{"formula": "LuRhSn", "sg": "P-62m", "xc": "r²SCAN", "ΔH_f [eV/atom]": -0.9}
{"formula": "TmAuAl2(132) surface", "sg": "Cmcm", "xc": "r²SCAN", "work function [eV]": 4.1}
{"formula": "Bi3AsTe3(101) surface", "sg": "P2_1/m", "xc": "r²SCAN+rVV10", "E_vac − E_VBM [eV]": 4.9}
{"formula": "Ca2Nb2O7 (calcium pyroniobate)", "sg": "P2_1", "case": "substitutional silicon on the niobium site", "xc": "the study of a defect (r²SCAN, along one configuration coordinate)", "full width at half maximum of the defect emission at 300 K [eV]": 0.79, "Huang-Rhys factor of the defect": 30.3}
{"formula": "ScTaO4", "sg": "C2/m", "xc": "r²SCAN", "ΔH_f [eV/atom]": -3.4}
{"formula": "LiNbO3 (lithium metaniobate)", "sg": "R3", "case": "nonmagnetic calculation", "xc": "r²SCAN", "atomic volume [Å^3/atom]": 11, "lab value": "LiNbO3 (R3c): volume = 10.61 Å³/atom (293 K, diffraction)"}
{"formula": "ScB3O6", "sg": "Ibam", "xc": "r²SCAN", "calculated E_g [eV]": 4.3}
{"formula": "MnN (manganese mononitride)", "sg": "R3m", "xc": "HSE06", "calculated E_g [eV]": 0.0}